## Hf1 N4 Ta1 Ti2 (space group I-4m2)
r²SCAN results
cell volume per atom: 10.4 Å³ per atom

## beta-strontium cyanamide
GGA-PBEsol results
cell volume per atom: 16.9 Å³ per atom
expt.: volume = 17.12 Å³/atom (293 K, diffraction)

## VWCN (space group R3m)
GGA-PBEsol results
cell volume per atom: 9.6 Å³ per atom

## tetragonal yttrium dicarbide (space group I4/mmm), at 12 GPa
r²SCAN+SOC results
cell volume per atom: 12.8 Å³ per atom
expt.: YC2 (I4/mmm) at ambient pressure: volume = 13.95 Å³/atom (diffraction)

## Mg1 O2 Zn1 (space group R3m), +1.5% biaxial strain in the (0001) plane
GGA-PBEsol results
cell volume per atom: 12.0 Å³ per atom

## As1 P1 Sc2 (space group P4/mmm)
GGA-PBEsol results
cell volume per atom: 18.9 Å³ per atom

## B3 aluminum antimonide, +4.5% biaxial strain in the (001) plane
PBE+SOC results
cell volume per atom: 31.6 Å³ per atom
expt.: unstrained AlSb (F-43m): volume = 28.86 Å³/atom (diffraction)

## InTe (space group Fm-3m)
GGA-PBE results
cell volume per atom: 30.9 Å³ per atom
expt.: volume = 29.22 Å³/atom (diffraction)